Computed values

HSE06@PBE run on orthorhombic Ga2Ca5As6 (space group #55), at 1 GPa finished: calculated smallest direct gap = 0.741 eV
DFT-PBE run on GaAl4P5 (space group Imm2) finished: calculated smallest direct gap = 1.699 eV
WC run on Ba3ZrTi2O9 (space group P4mm), -1% biaxial strain in the (001) plane finished: calculated smallest direct gap = 2.168 eV
DFT-HSE06 run on monoclinic InSc2N3 (space group #12), +3.6% shear strain between [010] and [001] finished: calculated smallest direct gap = 2.920 eV
HSE06@PBE run on rhombohedral InLiS2 (space group #160) finished: calculated smallest direct gap = 1.627 eV [measured: InLiS2 (orthorhombic wurtzite-type (beta-NaFeO2 type), Pna21): band gap 3.72 eV (single crystal, 80 K, optical absorption edge)]
PBE+D3(BJ) run on orthorhombic Au4Li12SO11 (space group #38), +1.5% uniaxial strain along [010] finished: calculated smallest direct gap = 1.515 eV
DFT (LDA) run on orthorhombic B4N3P (space group #44) finished: calculated smallest direct gap = 1.344 eV
GW (G0W0@LDA) run on wurtzite GaAs (space group #186) finished: calculated smallest direct gap = 0.926 eV [measured: GaAs (F-43m): band gap 1.43 eV (bulk)]
GW (G0W0@PBE) run on orthorhombic RuOS (space group #31) finished: calculated smallest direct gap = 2.075 eV
GW (G0W0@PBE) run on TlPbI3 (space group Pm-3m) finished: calculated smallest direct gap = 1.946 eV [measured: TlPbI3 (Cmcm): band gap 2.3 eV]
PBE0@PBE run on monoclinic ZnCd2MgTe4 (space group #8), -1% biaxial strain in the (001) plane finished: calculated smallest direct gap = 2.450 eV
GW (G0W0@PBE) run on fluorite-type SrCl2 (space group Fm-3m) finished: calculated smallest direct gap = 7.832 eV [measured: band gap 7.5 eV]
GW (G0W0@PBE) run on trigonal MoWS2Te2 (space group #156) finished: calculated smallest direct gap = 1.696 eV
GLLB-SC run on tetragonal NbAlO4 (space group #115), at 5 GPa finished: calculated smallest direct gap = 4.301 eV
PBE+U run on Cu2GaScO4 (space group P-3m1) finished: calculated smallest direct gap = 2.258 eV
DFT-PBEsol run on La4CuAlO8 (space group C2/m) finished: calculated smallest direct gap = 0.237 eV
DFT-PBE run on orthorhombic InSc3YN5 (space group #44) finished: calculated smallest direct gap = 0.731 eV
WC run on SnYSbS4, sheet, on the lattice of ScSnSbS4 finished: calculated smallest direct gap = 1.105 eV
PBEsol+D3(BJ) run on GeSi3O8 (space group Cmmm), -1.5% biaxial strain in the (010) plane finished: calculated smallest direct gap = 3.869 eV
HSE06@PBE run on LaYAl2O6 (space group P-3m1) finished: calculated smallest direct gap = 5.288 eV
DFT-PBE run on monoclinic Ga2Sc5N7 (space group #12), on the lattice of Sc5Al2N7 finished: calculated smallest direct gap = 1.230 eV
HSE06@PBE run on hexagonal MoSSe (space group #187), -0.8% biaxial strain in the (0001) plane finished: calculated smallest direct gap = 1.592 eV
DFT-PBEsol run on rhombohedral TaVLi2O6 (space group #146) finished: calculated smallest direct gap = 2.817 eV
GFN1-xTB (tight binding) run on rhombohedral GeSi4 (space group #166), +1.5% uniaxial strain along [1-100] finished: calculated smallest direct gap = 1.140 eV
PBE0@PBE run on ZnSiN2 (space group P3m1), +2.25% biaxial strain in the (0001) plane, other dimensions held finished: calculated smallest direct gap = 2.516 eV
DFT (LDA) run on cristobalite-like BPO4 finished: calculated smallest direct gap = 7.739 eV
GFN1-xTB (tight binding) run on monoclinic CGeSi10 (space group #8) (remark: doubtful: the gap is so narrow that the bands may be crossed or inverted) finished: calculated smallest direct gap = 0.058 eV
PBE+D3(BJ) run on orthorhombic BiLiI4 (space group #74) finished: calculated smallest direct gap = 1.816 eV
DFT-PBE run on monoclinic Sc2Si2O7 (space group #12), on the lattice of In2Si2O7 finished: calculated smallest direct gap = 4.242 eV
DFT-r2SCAN run on Ge5STe4 (space group I4/mmm) (remark: doubtful: the gap is so narrow that the bands may be crossed or inverted) finished: calculated smallest direct gap = 0.115 eV
HSE06@PBE run on hexagonal SnC (space group #186), at 16 GPa finished: calculated smallest direct gap = 2.328 eV
DFT-PBEsol run on L-SbOF finished: calculated smallest direct gap = 3.403 eV